Simulation summary

SevenNet-l3i5 (machine-learned potential) run on Y4PN3 (Pm-3m) (remark: without LO-TO splitting) finished: highest Γ-point phonon frequency = 407 1/cm
PBE run on B2 CoGa (Pm-3m), +2% isotropic strain within the (110) plane (remark: without LO-TO splitting) finished: highest Γ-point phonon frequency = 236 1/cm
r²SCAN run on rutile-type silica, uniaxial [110] strain of -1.2% (remark: without LO-TO splitting) finished: highest Γ-point phonon frequency = 972 1/cm; vs lab value: unstrained SiO2 (P42/mnm): highest zone-centre phonon = 966.2 cm⁻¹ (Raman)
LDA run on CsNSe (Amm2) (remark: without LO-TO splitting) finished: highest Γ-point phonon frequency = 844 1/cm
PET-MAD-S 1.6 (machine-learned potential) run on In2GaNSb2 (P3m1) (remark: without LO-TO splitting) finished: highest Γ-point phonon frequency = 509 1/cm
PET-OMAD-S (machine-learned potential) run on rock-salt TaC (Fm-3m), at 5 GPa (remark: without LO-TO splitting) finished: highest Γ-point phonon frequency = 580 1/cm
GFN1-xTB (tight binding) run on ZrSe2 (zirconium diselenide) (P-3m1), uniaxial [1-100] strain of -1% (remark: doubtful: it relaxed to a cell whose proportions differ from the given one's by over 8%; without LO-TO splitting) finished: highest Γ-point phonon frequency = 191 1/cm
MACE-MPA-0 (machine-learned potential) run on LiCaMg2 (P4/mmm), +3.6% isotropic strain within the (001) plane (remark: without LO-TO splitting) finished: highest Γ-point phonon frequency = 277 1/cm
PET-OMat-S (machine-learned potential) run on D022 NbAl3 (I4/mmm), +2.25% shear strain between [110] and [001] (remark: without LO-TO splitting) finished: highest Γ-point phonon frequency = 351 1/cm
PBEsol run on hexagonal close-packed aluminum, (0001) in-plane biaxial strain of +1%, no out-of-plane cell relaxation (remark: without LO-TO splitting) finished: highest Γ-point phonon frequency = 302 1/cm
SevenNet-0 (machine-learned potential) run on rhombohedral perovskite potassium niobate (remark: without LO-TO splitting) finished: highest Γ-point phonon frequency = 573 1/cm; vs lab value: highest zone-centre phonon = 600 cm⁻¹ (A1(TO) frequency)
MACE-MPA-0 (machine-learned potential) run on Sn4SSeTe2 (P2/m) (remark: without LO-TO splitting) finished: highest Γ-point phonon frequency = 142 1/cm